Simulation summary

compound	symmetry	system	experiment	method	remark	result
Zn2SSe	P3m1, no. 156	-0.5% biaxial strain in the (0001) plane	-	PBEsol	-	single-crystal elastic constant C33 140.6 GPa; single-crystal elastic constant C44 25.19 GPa; E(ε) − E(0) 0.752 meV atom⁻¹; avg. in-plane stress (+ = tension) -0.752 GPa; VRH Poisson's ratio 0.318; polycrystalline longitudinal sound velocity 4.848 km/s
alpha-Sr	-	-	volume = 56.32 Å³/atom (diffraction)	PBE	-	mean atomic volume 55 Å³ per atom
MgGeN2	R-3m	-	-	PBEsol	-	mean atomic volume 9 Å³ per atom
GaAlN2	P4/mmm, no. 123	-1.5% uniaxial strain along [110]	-	PBEsol	-	polycrystalline longitudinal sound velocity 9.272 km/s; S-wave velocity of the polycrystalline material 5.648 km/s; θD^el 898.5 K
L12 Ag3Mg	Pm-3m	-	volume = 17.34 Å³/atom (diffraction)	LDA	-	mean atomic volume 16 Å³ per atom
GaBNP	P3m1	-	-	PET-OMAD-S (machine-learned potential)	-	mean atomic volume 12 Å³ per atom
cristobalite-type BAsO4	-	+1% biaxial strain in the (001) plane	-	PBEsol	-	theoretical energy band gap 4.3 eV
TiSiC2	R3m, no. 160	+0.75% biaxial strain in the (0001) plane	-	PBE	-	E(ε) − E(0) 1.549 meV atom⁻¹; avg. in-plane stress (+ = tension) 2.840 GPa
AlBNP	R3m, no. 160	-	-	HSE06@PBE	-	theoretical energy band gap 1.5 eV
SrMgO2	P4/mmm, no. 123	-	-	PET-OMAD-S+D3(BJ) (machine-learned potential)	-	mean atomic volume 13 Å³ per atom
zinc-blende SnGe	-	+1.5% biaxial strain in the (001) plane	-	GFN1-xTB (tight binding)	-	E(ε) − E(0) 2.728 meV atom⁻¹; avg. in-plane stress (+ = tension) 1.012 GPa
Hf2Au	I4/mmm	-	-	PET-OMAD-S (machine-learned potential)	-	single-crystal elastic constant C44 82.26 GPa; VRH Poisson's ratio 0.354; polycrystalline longitudinal sound velocity 3.479 km/s; S-wave velocity of the polycrystalline material 1.654 km/s; θD^el 204.6 K
ScRh	R-3m, no. 166	-	-	PET-OMAD-S (machine-learned potential)	-	K0 139 GPa
TiWRuAl	F-43m	-	-	AM05	-	density of states within about 0.2 eV of the Fermi energy 1.246 states/eV per atom; mean Fermi speed 2.929 10⁵ m/s
KYS2	R-3m, no. 166	-	a = 4.022 Å (α-NaFeO2 type, X-ray diffraction)	PBEsol	-	cell parameter a 3.995 Å; c-axis length 21.76 Å; volumetric mass density 3.183 g/cm3; average distance from each atom to its closest neighbor 2.842 Å
GeSiC2	P-4m2, no. 115	-	-	PBEsol0	-	theoretical energy band gap 3.0 eV
ZnO	F-43m	-3% biaxial strain in the (111) plane	unstrained ZnO (zinc blende, F-43m): band gap = 3.27 eV	HSE06@PBE	-	theoretical lowest direct band-gap energy E_dir 2.456 eV
L12 Pd3Ti	Pm-3m, no. 221	-	-	PBEsol	without LO-TO splitting	highest phonon wavenumber at q = 0 (without LO–TO splitting) 219 cm^-1
body-centered cubic V	-	+0.5% uniaxial strain along [001]	unstrained V (Im-3m): band gap = 0 eV (a metal, no gap)	PBEsol	-	theoretical energy band gap 0.0 eV
Mg2Si	Fm-3m	-1.5% uniaxial strain along [001]	unstrained Mg2Si (antifluorite, Fm-3m): band gap = 0.77 eV (0 K)	HSE06	doubtful: the step to a band edge, which was taken from another method's bands, may not hold here	theoretical energy band gap 0.5 eV
AuPd2AgSn2	P-3m1, no. 164	-	-	PET-MAD-S 1.6 (machine-learned potential)	-	single-crystal elastic constant C11 126.3 GPa; single-crystal elastic constant C12 104.0 GPa; single-crystal elastic constant C13 68.16 GPa; single-crystal elastic constant C33 174.9 GPa; single-crystal elastic constant C44 4.55 GPa
rutile SnO2	-	+2.25% biaxial strain in the (001) plane	unstrained SnO2 (P42/mnm): C13 = 155.5 GPa (single crystal), C33 = 449 GPa (single crystal, ultrasonic pulse superposition), Poisson's ratio = 0.29 (single crystal, Voigt-Reuss-Hill average of ultrasonic elastic constants); unstrained SnO2 (cassiterite (rutile structure), P42/mnm): C44 = 103.1 GPa (298 K)	PBEsol	-	single-crystal elastic constant C13 118.8 GPa; single-crystal elastic constant C33 401.5 GPa; single-crystal elastic constant C44 80.46 GPa; E(ε) − E(0) 10.13 meV atom⁻¹; avg. in-plane stress (+ = tension) 5.962 GPa; VRH Poisson's ratio 0.275
AgAu	P4/mmm	-	-	WC	-	density of states within about 0.4 eV of the Fermi energy 0.262 states/eV per atom
tetragonal GeO2	-	+1.5% biaxial strain in the (001) plane	-	optB86b-vdW	-	E(ε) − E(0) 4.194 meV atom⁻¹; avg. in-plane stress (+ = tension) 4.895 GPa